Simulation summary

1. Ga2Ni3Sb4 [I4/mmm]: r²SCAN+rVV10 mean atomic volume 20.8 Å3/atom
2. MoF6 [Pnma], no spin: r²SCAN+U+rVV10 mean atomic volume 13.4 Å3/atom [expt.: MoF6 (Pnma): volume = 14.84 Å³/atom (diffraction)]
3. Ba4Ni5O20Ti4 [P3m1]: r²SCAN+U mean atomic volume 11.9 Å3/atom
4. SrYMgZr2N5 [R3m], (11-20) surface: r2SCAN surface energy 2.01 J/m^2
5. KMn2S2 [I4/mmm]: HSE06 computed band gap E_g 1.02 eV
6. Cs2O11Os2P2 [R32]: HSE06 computed band gap E_g 2.18 eV
7. BaO4SrZr [P-1]: r2SCAN D_calc 5.60 g/cc, formation energy ΔE_cp relative to the most competing phases 31 meV per atom, cohesion energy 6.37 eV per atom
8. AgF2Na [R-3m]: r2SCAN bulk elastic modulus 62 GPa